First-principles data

HSE12 run on monoclinic Cr2CaO6 (space group C2/m), Y atom occupying a Ca lattice site (YCa), substituted fraction x = 1/4 finished: theoretical largest eigenvalue gap in the neighborhood of the Fermi level = 1.305 eV, theoretical HOMO-LUMO energy gap ΔE_HL = 0.000 eV, total spin magnetic moment of the cell = 9 Bohr magnetons, max. atomic spin moment m_s = 1.662 Bohr magnetons
HSEsol run on monoclinic SnMgP2O8 (space group C2/m), Pb atom occupying a Sn lattice site (PbSn), substituted fraction x = 1/4 finished: theoretical largest eigenvalue gap in the neighborhood of the Fermi level = 3.402 eV, theoretical HOMO-LUMO energy gap ΔE_HL = 3.402 eV
evGW0@r²SCAN run on tetragonal Ga2ZnSe4 (space group P-42m) finished: theoretical largest eigenvalue gap in the neighborhood of the Fermi level = 2.370 eV, theoretical HOMO-LUMO energy gap ΔE_HL = 2.370 eV [observed: Ga2ZnSe4 (phase not stated): band gap = 2.2 eV (298 K, approximate value)]
DD-r²SCANH run on MgGeP2 (space group I-42d) finished: theoretical largest eigenvalue gap in the neighborhood of the Fermi level = 2.213 eV, theoretical HOMO-LUMO energy gap ΔE_HL = 2.213 eV [observed: MgGeP2 (sphalerite, F-43m): band gap = 2.0 eV]
AM05 run on ScI3, Y atom occupying a Sc lattice site (YSc) in a sheet, substituted fraction x = 1/8 finished: theoretical largest eigenvalue gap in the neighborhood of the Fermi level = 2.269 eV, theoretical HOMO-LUMO energy gap ΔE_HL = 2.269 eV
DD-r²SCANH run on In3Ga5P5As3 (space group Pmm2) finished: theoretical largest eigenvalue gap in the neighborhood of the Fermi level = 1.444 eV, theoretical HOMO-LUMO energy gap ΔE_HL = 1.444 eV
hybrid DFT (HSE06) run on monoclinic CrPO5 (space group Cc), vanadium atom occupying a Cr lattice site, substituted fraction x = 1/4 finished: theoretical largest eigenvalue gap in the neighborhood of the Fermi level = 3.386 eV, theoretical HOMO-LUMO energy gap ΔE_HL = 3.386 eV, total spin magnetic moment of the cell = 3 Bohr magnetons, max. atomic spin moment m_s = 0.907 Bohr magnetons
hybrid DFT (HSE06) run on Sr2GeO4 (space group P21/c), Rb substituting for Sr (8-fold site), 1 in 8 finished: theoretical largest eigenvalue gap in the neighborhood of the Fermi level = 2.718 eV, theoretical HOMO-LUMO energy gap ΔE_HL = 2.272 eV, total spin magnetic moment of the cell = 1 Bohr magnetons, max. atomic spin moment m_s = 0.449 Bohr magnetons
DFT (PBEsol) run on monoclinic Ga4CdO7 (space group C2/c) finished: theoretical largest eigenvalue gap in the neighborhood of the Fermi level = 2.018 eV, theoretical HOMO-LUMO energy gap ΔE_HL = 2.018 eV
hybrid DFT (HSE06) run on monoclinic ZnCdMg2Te4 (space group Cm), Sb atom occupying a Te lattice site (SbTe) (next to 2 Cd, 1 Mg and 1 Zn), substituted fraction x = 1/16 finished: theoretical largest eigenvalue gap in the neighborhood of the Fermi level = 1.547 eV, theoretical HOMO-LUMO energy gap ΔE_HL = 0.000 eV
hybrid DFT (HSE06) run on monoclinic TiZr2NaF11 (space group C2/m), O atom occupying a F lattice site (OF) (site 1 of 5), substituted fraction x = 1/22 finished: theoretical largest eigenvalue gap in the neighborhood of the Fermi level = 3.454 eV, theoretical HOMO-LUMO energy gap ΔE_HL = 0.088 eV, total spin magnetic moment of the cell = 3 Bohr magnetons, max. atomic spin moment m_s = 1.038 Bohr magnetons
DD-RSH-CAM run on rhombohedral GaScO3 (space group R3) finished: theoretical largest eigenvalue gap in the neighborhood of the Fermi level = 7.271 eV, theoretical HOMO-LUMO energy gap ΔE_HL = 7.271 eV
hybrid DFT (HSE06) run on AlB2N3, sheet finished: theoretical largest eigenvalue gap in the neighborhood of the Fermi level = 4.878 eV, theoretical HOMO-LUMO energy gap ΔE_HL = 4.878 eV
DFT (PBEsol) run on stannite-type SnCdCu2Te4 finished: theoretical largest eigenvalue gap in the neighborhood of the Fermi level = 0.337 eV, theoretical HOMO-LUMO energy gap ΔE_HL = 0.000 eV
hybrid DFT (HSE06) run on monoclinic AsS2 (space group P2_1), Ir atom occupying an As lattice site (IrAs) (site 3 of 4), substituted fraction x = 1/8 finished: theoretical largest eigenvalue gap in the neighborhood of the Fermi level = 1.388 eV, theoretical HOMO-LUMO energy gap ΔE_HL = 1.388 eV
DFT (LDA) run on SiO2 (space group Im-3m) finished: theoretical largest eigenvalue gap in the neighborhood of the Fermi level = 5.524 eV, theoretical HOMO-LUMO energy gap ΔE_HL = 5.524 eV [observed: SiO2 (quartz, P3121): band gap = 9.3 eV (single crystal, 298 K, indirect)]
HISS run on orthorhombic PbClBr (space group Pnma), Bi atom occupying a Pb lattice site (BiPb), substituted fraction x = 1/8 finished: theoretical largest eigenvalue gap in the neighborhood of the Fermi level = 2.260 eV, theoretical HOMO-LUMO energy gap ΔE_HL = 1.872 eV, total spin magnetic moment of the cell = 1 Bohr magnetons, max. atomic spin moment m_s = 0.453 Bohr magnetons
hybrid DFT (HSE06) run on orthorhombic PbCsCl2Br (space group Cmmm), Tl atom occupying a Pb lattice site (TlPb), substituted fraction x = 1/6 finished: theoretical largest eigenvalue gap in the neighborhood of the Fermi level = 2.208 eV, theoretical HOMO-LUMO energy gap ΔE_HL = 0.000 eV [observed: undoped PbCsCl2Br (alloy, Pnma): band gap = 2.88 eV]
hybrid DFT (HSE06) run on tetragonal Mg4CsPAs2 (space group P4/mmm) finished: theoretical largest eigenvalue gap in the neighborhood of the Fermi level = 1.867 eV, theoretical HOMO-LUMO energy gap ΔE_HL = 1.867 eV
HSE06+D3 run on orthorhombic Zn2Cl3Br (space group Pmm2) finished: theoretical largest eigenvalue gap in the neighborhood of the Fermi level = 4.375 eV, theoretical HOMO-LUMO energy gap ΔE_HL = 4.375 eV
r²SCAN50 run on trigonal Ba2SH2 (space group P-3m1), Se atom occupying a S lattice site (SeS), substituted fraction x = 1/6 finished: theoretical largest eigenvalue gap in the neighborhood of the Fermi level = 5.334 eV, theoretical HOMO-LUMO energy gap ΔE_HL = 5.334 eV
DFT (LDA) run on rhombohedral AlScCl6 (space group R3), neutral missing Cl atom (VCl) (site 2 of 2), simulation box of 32 atoms finished: theoretical largest eigenvalue gap in the neighborhood of the Fermi level = 3.671 eV, theoretical HOMO-LUMO energy gap ΔE_HL = 0.025 eV
r²SCAN+SOC run on monoclinic Zn8SSe4Te3 (space group Pm), neutral missing Te atom (VTe) (site 2 of 3), simulation box of 32 atoms finished: theoretical largest eigenvalue gap in the neighborhood of the Fermi level = 0.775 eV, theoretical HOMO-LUMO energy gap ΔE_HL = 0.775 eV
optPBE-vdW run on monoclinic TaBiBa2O6, Li atom occupying a Bi lattice site (LiBi), substituted fraction x = 1/4 finished: theoretical largest eigenvalue gap in the neighborhood of the Fermi level = 1.956 eV, theoretical HOMO-LUMO energy gap ΔE_HL = 0.149 eV [observed: TaBiBa2O6 (R-3): band gap = 3.2 eV (film, 40 nm, optical absorption)]
hybrid DFT (HSE06) run on monoclinic AgNCO (space group P2_1/m), Ca atom occupying an Ag lattice site (CaAg), substituted fraction x = 1/8 finished: theoretical largest eigenvalue gap in the neighborhood of the Fermi level = 1.778 eV, theoretical HOMO-LUMO energy gap ΔE_HL = 0.899 eV, total spin magnetic moment of the cell = 1 Bohr magnetons, max. atomic spin moment m_s = 0.278 Bohr magnetons
MS0 run on 2H-MoSe2 (space group P6_3/mmc), Zr atom occupying a Mo lattice site (ZrMo), substituted fraction x = 1/8 finished: theoretical largest eigenvalue gap in the neighborhood of the Fermi level = 0.575 eV, theoretical HOMO-LUMO energy gap ΔE_HL = 0.000 eV [observed: undoped MoSe2 (2H, P63/mmc): band gap = 1.1 eV (bulk, indirect)]
hybrid DFT (HSE06) run on GeTe, Se atom occupying a Te lattice site (SeTe) in a sheet, x_Se = 25% finished: theoretical largest eigenvalue gap in the neighborhood of the Fermi level = 2.453 eV, theoretical HOMO-LUMO energy gap ΔE_HL = 2.453 eV
B1WC run on Bi3Te2Se (space group P-3m1), neutral Te-on-Se antisite, 36-atom cell (remark: doubtful) finished: theoretical largest eigenvalue gap in the neighborhood of the Fermi level = 0.228 eV, theoretical HOMO-LUMO energy gap ΔE_HL = 0.228 eV
r²SCAN+D3(BJ) run on MgTe (space group R-3m), neutral F interstitial, 28-atom cell (remark: doubtful: the moment doesn't fit the electron count, so bands are partly filled on this k-mesh) finished: theoretical largest eigenvalue gap in the neighborhood of the Fermi level = 2.577 eV, theoretical HOMO-LUMO energy gap ΔE_HL = 0.000 eV [observed: undoped MgTe (F-43m): band gap = 3.6 eV]
hybrid DFT (HSE06) run on rutile (TiO2), Ni atom occupying a Ti lattice site (NiTi), substituted fraction x = 1/16 (remark: doubtful) finished: theoretical largest eigenvalue gap in the neighborhood of the Fermi level = 1.880 eV [observed: undoped TiO2 (rutile, P42/mnm): band gap = 3.0 eV (direct)]
DFT (r2SCAN) run on rhombohedral Ba4N2FBr (space group R-3m) finished: theoretical largest eigenvalue gap in the neighborhood of the Fermi level = 1.249 eV, theoretical HOMO-LUMO energy gap ΔE_HL = 1.249 eV
r²SCAN+D3(BJ) run on BaLaAgS3 (space group C2/m), neutral La-on-Ag antisite, 36-atom cell (remark: doubtful: the moment doesn't fit the electron count, so bands are partly filled on this k-mesh) finished: theoretical largest eigenvalue gap in the neighborhood of the Fermi level = 1.590 eV, theoretical HOMO-LUMO energy gap ΔE_HL = 0.000 eV